{"formula": "GaPO4", "sg": "I-4", "xc": "HSE06@PBE", "calculated minimum vertical band gap [eV]": 6.993, "experimental value": "GaPO4 (P3121): band gap 7.1 eV"}
{"formula": "ScGaO3", "sg": "C2/m", "case": "+1.12% shear strain between [001] and [010]", "xc": "PBEsol", "calculated minimum vertical band gap [eV]": 3.433}
{"formula": "mercurous bromide (HgBr)", "sg": "I4/mmm", "xc": "rev-vdW-DF2", "calculated minimum vertical band gap [eV]": 2.290}
{"formula": "orthorhombic barium metaplumbate", "case": "started as Imma", "xc": "r²SCAN", "calculated minimum vertical band gap [eV]": 0.396}